We ran MACE-MPA-0 (machine-learned potential) on monoclinic Ge1 Mo2 Si5 W1 (space group Cm) (ε_[010] = -1.2%, uniaxial) and found that its ΔE vs. the undeformed cell is 3.189 meV atom⁻¹ and its uniaxial stress (tension positive) is -6.180 GPa. We ran PBE on monoclinic Hf3 Si5 W4 (space group Cm) and found that its minimum first-shell distance around Hf is 2.711 Å and its maximum distance from Hf to its first-shell neighbors is 3.571 Å. When NaCl-type tin(II) telluride is calculated with PBE, the volumetric mass density is 6.254 g/cc, the average nearest-neighbor distance is 3.198 Å, the lattice parameter along the a axis is 6.396 Å and the avg. NN distance at the Te site (6 neighbors) is 3.198 Å. In the lab, SnTe (Fm-3m) shows a density of 6.445 g/cm³ (β, cubic) and a = 6.313 Å (300 K). We ran GFN1-xTB (tight binding) on tetragonal ordered In0.25Ga0.75P (space group P-4m2) and found that its Hill-averaged shear modulus GH is 36.01 GPa, its VRH-averaged elastic modulus E is 92.66 GPa, its elastic stiffness constant C11 is 125.6 GPa, its elastic stiffness constant C12 is 34.50 GPa, its elastic stiffness constant C13 is 55.95 GPa and its elastic stiffness constant C33 is 107.3 GPa. We ran PET-OMat-S (machine-learned potential) on tetragonal Bi2 Cl1 La1 O4 (space group P4/mmm) (+1.5% shear, axes [110] and [001]) (remark: without LO-TO splitting) and found that its highest-frequency Γ mode without LO–TO splitting is 520 1/cm. When CdZn4Se5 (space group I-4m2) is calculated with PET-MAD-S 1.6 (machine-learned potential), the atomic volume is 23.9 Å³/atom. When orthorhombic Co1 Ir3 (space group Cmmm) (biaxially strained by +2.25% in the (001) plane, cell otherwise fixed) is calculated with PBEsol, the average nearest-neighbor distance is 2.677 Å, the minimum first-shell distance around Co is 2.677 Å and the maximum distance from Co to its first-shell neighbors is 2.714 Å. We ran PBEsol on NiSb (space group Fm-3m) and found that its atomic volume is 17.7 Å³/atom. When NiSb (P63/mmc) is measured, the volume is 17.28 Å³/atom (diffraction). We ran PET-OMat-S (machine-learned potential) on orthorhombic ruthenium disulfide (RuS2) (space group Pnnm) (remark: without LO-TO splitting) and found that its highest-frequency Γ mode without LO–TO splitting is 467 1/cm. We ran PBE on a sheet of GeSc2Se2Te2 (remark: doubtful) and found that its electron affinity (EA) is 5.75 eV. When MnSe (space group P63/mmc) is calculated with PBEsol, the lattice parameter along the a axis is 3.680 Å, the lattice parameter c is 6.046 Å, the volumetric mass density is 6.272 g/cc and the average nearest-neighbor distance is 2.607 Å. When it is measured, a = 3.87, c = 6.3 Å (NiAs type, powder, 4.2 K, neutron diffraction). When MnSe (Fm-3m) is measured, the density is 5.55 g/cm³ (288 K). We ran PBEsol on monoclinic Ge1 Si1 Ti1 Zr1 (space group Pm) (ε_[010] = -1.6%, uniaxial) and found that its DOS near EF (about ±0.4 eV) is 0.408 states/eV per atom, its ΔE vs. the undeformed cell is 2.418 meV atom⁻¹ and its uniaxial stress (tension positive) is -2.887 GPa.